{"formula": "orthorhombic SrCu2O3", "sg": "Pmmn, orthorhombic", "xc": "AM05", "remark": "doubtful: it includes the strain energy of another functional's geometry", "E_form [eV atom⁻¹]": -1.33}
{"formula": "trigonal In2AlSbAs2", "sg": "P3m1, trigonal", "case": "neutral Al-on-Sb antisite (Al(Sb)), 24-atom supercell, referenced to the pure elements", "xc": "LDA", "remark": "doubtful: it includes the strain energy of another functional's geometry", "E_form [eV]": 1.11}
{"formula": "orthorhombic AgCrTiS4", "sg": "Imma, orthorhombic", "xc": "BLYP", "remark": "doubtful: it includes the strain energy of another functional's geometry", "E_form [eV atom⁻¹]": -0.88}
{"formula": "monoclinic ordered Hf0.5Zr0.5", "sg": "C2/m, monoclinic", "xc": "PBE", "cell volume per atom [Å^3/atom]": 22.9}
{"formula": "RhCuAl4", "sg": "I422", "case": "(100) surface, 9.0 Å film", "xc": "PBEsol", "remark": "doubtful", "surface energy σ [J m⁻²]": 1.70}
{"formula": "trigonal HfNbS4", "sg": "P-3m1, trigonal", "case": "substitutional vanadium on the Nb site, 1 out of 4", "xc": "PBE+D3(BJ)", "ΔE_sub [eV]": 0.68}
{"formula": "cubic TiMg (110)", "sg": "Pm-3m, cubic", "case": "14.1-Å-thick slab", "xc": "PW91", "remark": "doubtful: it includes the strain energy of another functional's geometry", "surface energy σ [J m⁻²]": 0.99}
{"formula": "monoclinic NiFe (100)", "sg": "C2/m, monoclinic", "case": "8.1-Å-thick slab", "xc": "MACE-MPA-0 (machine-learned potential)", "surface energy σ [J m⁻²]": 2.16}
{"formula": "wurtzite HgTe (10-10)", "case": "16.0-Å-thick slab", "xc": "r2SCAN", "ionization potential [eV]": 5.01, "experimental value": "HgTe (F-43m): ionisation energy = 5.5 eV (photoelectric threshold)"}
{"formula": "orthorhombic ZrTiGe2Si2 (110)", "sg": "F222, orthorhombic", "case": "4.4-Å-thick slab", "xc": "PBE", "surface energy σ [J m⁻²]": 1.15}
{"formula": "alpha-As (11-20)", "case": "13.3-Å-thick slab", "xc": "vdW-DF2", "remark": "doubtful: the k-points may have missed a band edge, or a crossing of bands", "E_vac − E_CBM [eV]": 4.89}
{"formula": "rhombohedral LaI3", "sg": "R-3, rhombohedral", "xc": "HSE06@PBE", "theoretical bandgap energy [eV]": 4.54, "experimental value": "LaI3 (Cmcm): band gap = 3.3 eV"}
{"formula": "cubic MnSe2", "sg": "Pa-3, cubic", "xc": "r2SCAN", "N(E) within ~0.4 eV of EF [states/eV per atom]": 0.567, "spin polarisation of the electronic states near the Fermi level [%]": -11.36, "largest on-site spin moment [μB]": 3.275, "experimental value": "MnSe2 (pyrite, Pa-3): ordered moment = 5 μB (for Mn)"}
{"formula": "HfZrSeS3", "case": "sheet", "xc": "PBE", "remark": "doubtful: it includes the strain energy of another functional's geometry", "mixing enthalpy ΔH_mix with respect to HfZrSe4 and HfZrS4 in the same 2D structure [meV/atom]": 1.725}
{"formula": "triclinic MgZn3Ge2Si2N8", "sg": "P1, triclinic", "xc": "HSE06@PBE", "theoretical bandgap energy [eV]": 4.32}
{"formula": "orthorhombic ordered Hf0.75Ti1.25N", "sg": "Amm2, orthorhombic", "xc": "LDA", "remark": "doubtful: it includes the strain energy of another functional's geometry", "E_form [eV atom⁻¹]": -1.55}
{"formula": "Ba2HF3", "sg": "R3m", "case": "(11-20) surface, 8.7 Å film", "xc": "PBE+D3(BJ)", "ionization potential [eV]": 3.76}
{"formula": "orthorhombic AuGa (001)", "sg": "Pnma, orthorhombic", "case": "9.7-Å-thick slab", "xc": "PET-OMAD-S (machine-learned potential)", "surface energy σ [J m⁻²]": 0.95}
{"formula": "AlAs", "xc": "RPBE", "theoretical bandgap energy [eV]": 1.54, "experimental value": "band gap = 2.16 eV (298 K)"}
{"formula": "MoAl5", "sg": "R-3c", "case": "neutral Al vacancy (next to 9 Al and 3 Mo), 48-atom cell, Al-rich", "xc": "r2SCAN", "E_form [eV]": 1.36}
{"formula": "trigonal Hf2ZrSe6", "sg": "P-31m, trigonal", "case": "sheet, 3-layer-thick film", "xc": "PBE+D3(BJ)", "ionization potential [eV]": 5.45}
{"formula": "tetragonal NaZnSb (100)", "sg": "P4/nmm, tetragonal", "case": "8.8-Å-thick slab", "xc": "LDA", "surface energy σ [J m⁻²]": 0.57}
{"formula": "thorite (ThSiO4)", "xc": "r²SCAN+D4", "theoretical Eg (direct) [eV]": 5.715}
{"formula": "monoclinic ordered Mg0.5Zn0.5Cl2", "sg": "P2/m, monoclinic", "case": "sheet, 2-layer-thick film", "xc": "PBE+D3(BJ)", "theoretical Eg (direct) [eV]": 4.554}
{"formula": "trigonal InGa2SbAs2 (11-20)", "sg": "P3m1, trigonal", "case": "4.3-Å-thick slab", "xc": "PBE", "ionization potential [eV]": 5.07}
{"formula": "HfOS", "sg": "P213", "case": "(001) surface, 5.6 Å film", "xc": "PBEsol", "ionization potential [eV]": 5.74}
{"formula": "hexagonal HfSeTe", "sg": "P-6m2, hexagonal", "xc": "PBEsol", "N(E) within ~0.4 eV of EF [states/eV per atom]": 0.449}
{"formula": "orthorhombic MgGeN2", "sg": "Pna2_1, orthorhombic", "case": "neutral native Ge interstitial (Ge(i)), 32 atoms per supercell", "xc": "HSE06@PBE", "theoretical widest gap in the density of states around EF [eV]": 1.557, "theoretical occupied-unoccupied gap [eV]": 1.557, "experimental value": "MgGeN2 (Pna21): band gap = 4.28 eV (film, optical transmittance)"}
{"formula": "monoclinic ordered Mg0.75Zn0.25O", "sg": "C2/m, monoclinic", "case": "neutral Mg monovacancy (V(Mg)) (site 1 of 2), 32 atoms per supercell", "xc": "PBE+D3", "theoretical widest gap in the density of states around EF [eV]": 3.412, "theoretical occupied-unoccupied gap [eV]": 0.000}
{"formula": "O3-NaRhO2", "case": "neutral H at an interstitial site (H(i)), 28-atom supercell, referenced to the pure elements", "xc": "PBEsol", "E_form [eV]": 1.47}
{"formula": "orthorhombic NaBiS2 (100)", "sg": "Fdd2, orthorhombic", "case": "10.2-Å-thick slab", "xc": "r2SCAN", "E_vac − E_CBM [eV]": 3.91}
{"formula": "Al8AsP3Sb4", "sg": "R3m", "xc": "rSCAN", "remark": "doubtful: it includes the strain energy of another functional's geometry", "E_form [eV atom⁻¹]": -0.42}